DFT results

As measured, Sr2YTaO6 (P21/c) has a volume of 14.04 Å³/atom (293 K, diffraction). According to r2SCAN meta-GGA, double perovskite Sr2YTaO6 has a V/N of 14.1 Å³ per atom.

At the r²SCAN+D3(BJ) level, Ga4Te2SeS (No. 160) shows a heat of formation of -0.53 eV atom⁻¹.

According to HSE06 hybrid DFT, Ni3Ag2PtCu9 (Cm) has a net spin moment of 0.18 μB per atom.

At the GGA-PBEsol level, IrNiCu5 (Cm) shows a V/N of 11.7 Å³ per atom.

When KBiF6 (P-4c2) is measured, the volume is 17.33 Å³/atom (diffraction). At the HSE06 hybrid DFT level, KBiF6 (No. 148) shows a V/N of 17.0 Å³ per atom.

According to r²SCAN+D3(BJ), Sb2AsO2 (No. 12) has a crystallographic density D_x of 5.819 g cm⁻³, a mean nearest-neighbor separation of 2.094 Å, an a of 11.29 Å, a length of lattice vector b of 3.576 Å, a lattice parameter c of 11.13 Å and a β angle of the conventional unit cell of 117.2 degrees.

According to r²SCAN+SOC, Nb8Sn3AuC4 (No. 44) (at 1.5 GPa) has a density of electronic states g(E) within roughly 0.4 eV on either side of the Fermi level of 0.481 states/eV per atom.

At the GGA-PBEsol level, MnCoFe2 (No. 123) (under uniaxial strain of -0.75% in the [001] direction) shows a calculated energy gap of 0.00 eV.

At the GGA-PBE level, Tm2Mn9Co3As7 (Pm) shows a V/N of 14.4 Å³ per atom.

In the lab, HgCN2 (P21/c) at ambient pressure shows a volume of 15.25 Å³/atom (diffraction). At the rev-vdW-DF2 level, HgCN2 (No. 14) (at 2 GPa) shows a V/N of 14.7 Å³ per atom.

At the SevenNet-l3i5 (machine-learned potential) level, Sc3SnP2 (No. 194) shows a heat of formation of -1.21 eV atom⁻¹.

According to PBEsol+SOC, Fe2MnPd (Fm-3m) (at 20 GPa) has a calculated energy gap of 0.00 eV.

At the r²SCAN+rVV10 level, ScSiGeTaO8 (I-4m2) (+0.8% biaxial strain in the (001) plane) shows a calculated direct band gap of 4.519 eV.

At the rVV10 level, CTe2 (No. 205) (at 2 GPa) shows a calculated direct band gap of 0.768 eV.

At the GGA-PBEsol level, MgMoO4 (No. 88) shows a crystallographic density D_x of 4.724 g cm⁻³, a mean nearest-neighbor separation of 1.858 Å, an a of 4.932 Å, a lattice parameter c of 10.65 Å and an average nearest-neighbor distance at the 8-coordinate Mg site of 2.248 Å.

According to TASK, MgTe (F-43m) (-3% uniaxial strain along [111]) has a median photon energy of the optical transitions of 7.184 eV.